Y3GaS6 (No. 146) by r2SCAN meta-GGA → lattice thermal conductivity along a at 300 K by the Boltzmann equation in r2SCAN 1.37 W/(m K), lattice thermal conductivity along b at 300 K by the Boltzmann equation in r2SCAN 1.37 W/(m K), lattice thermal conductivity along c at 300 K by the Boltzmann equation in r2SCAN 1.44 W/(m K), free path beyond which half of the heat is carried at 300 K by the Boltzmann equation in r2SCAN 16.9 nm, mean lattice thermal conductivity with one isotope of each element at 300 K by the Boltzmann equation in r2SCAN 1.40 W/(m K), share of the heat-carrying phonons' scattering that is by four-phonon collisions at 300 K by the Boltzmann equation in r2SCAN 13.0 %
Na6GaNb3Si6O24 (No. 1) by r2SCAN meta-GGA → density 3.43 g/cm³, energy above competing phases 41 meV/atom, cohesive energy 5.85 eV/atom
MnSc4S7 (No. 8) by time-dependent LDA → main peak of electron energy loss by TDDFT 20.4 eV
Ba3Te2O9 (No. 194), element: O, site: O1 by BSE on r²SCAN → depth of the O K edge's first peak under the conduction band by the Bethe-Salpeter equation 1.7 eV, linear dichroism of the O K edge 4.46 Mb
Mn2VGe (No. 225) by r2SCAN meta-GGA → volume 13.9 Å³ per atom
Ca122 (No. 139) by r2SCAN meta-GGA → largest atomic moment 2.80 μB, magnetisation 0.00 T, size of the spin polarisation at Fermi level 0.00 %, lead of parallel spins over the best other order -141 meV per magnetic atom; vs observed: ordered moment = 0.8 μB (for Fe)
AcPtGe3 (No. 107) by Ziman's formula (on r²SCAN's electron-phonon coupling, with PBEsol's spin-orbit correction) → rise of the phonon-limited resistivity with temperature at 300 K in r2SCAN, with any correction for spin-orbit coupling 0.355 % per K
Cu2SiSe3 (No. 9) by HSEsol → volume 20.3 Å³ per atom
CdBeTe2 (No. 122) by HSE06 hybrid DFT → theoretical least direct gap 2.66 eV
AgInTeS (No. 24) by r2SCAN meta-GGA → density 5.48 g/cm³, energy above competing phases 31 meV/atom, cohesive energy 3.07 eV/atom
Sr3Au4Si4 (No. 71) by the bands' velocities (r²SCAN, with PBEsol's spin-orbit correction) → plasma energy in r2SCAN 3.74 eV
Sn3WO6 (C2/c), (110) surface by r²SCAN+rVV10 (remark: perhaps lowered by a distortion) → surface energy 0.39 J/m²
NdRhCu (No. 74), (013)-oriented surface by r2SCAN meta-GGA → work function 3.11 eV
Sb3Te2S2 (No. 12), (20-1)-oriented surface by r²SCAN+rVV10 (remark: perhaps lowered by a distortion) → surface energy 0.19 J/m²
Ca5Sn2 (No. 66) by r2SCAN meta-GGA → formation energy -0.61 eV per atom
rutile SnO2 (P42/mnm) by HSE06 hybrid DFT → volume 12.0 Å³ per atom; vs observed: volume = 11.97 Å³/atom (diffraction)
Sr3ScCrO6 (No. 167) by r²SCAN+U → formation energy -3.19 eV per atom
Sc2UO6 (No. 136) by AMSET without the carriers' screening of phonons (r²SCAN's bands fitted to HSE06's, with spin-orbit coupling) → mobility of electrons at 900 K by AMSET 0.0 cm²/(V s), peak power factor with electrons at 900 K by AMSET 0.1 μW/(cm K²), Seebeck coefficient with 10¹⁹ electrons per cm³ at 900 K by AMSET -624 μV/K, peak figure of merit with electrons at 900 K for an assumed lattice 0.01, mobility of electrons at 900 K by AMSET along the second-best axis 0.0 cm²/(V s), rate at which polar phonons scatter electrons in the pure crystal at 900 K 827.0 per ps
Mg3FeSi2O8 (Pmc21) by HSE06, on the structure from r²SCAN+U → electronic permittivity 2.86
WMo2MnB4 (No. 44) by r2SCAN meta-GGA → largest atomic moment 2.56 μB, magnetisation 0.00 T, size of the spin polarisation at Fermi level 0.00 %, lead of parallel spins over the best other order -29 meV per magnetic atom
GeSi3Te4 (No. 160) by r²SCAN+rVV10 → bulk modulus 40 GPa
PdSbAs (P213), (201) surface by r2SCAN meta-GGA → surface energy 0.95 J/m²
CeCu2Zn3 (No. 191) by r2SCAN meta-GGA → volume 16.4 Å³ per atom; vs observed: volume = 16.45 Å³/atom (diffraction)
Zn2Si2SbAs3 (No. 5) by strained cells' levels (r²SCAN, without spin-orbit coupling) → electrons' deformation potential 2.4 eV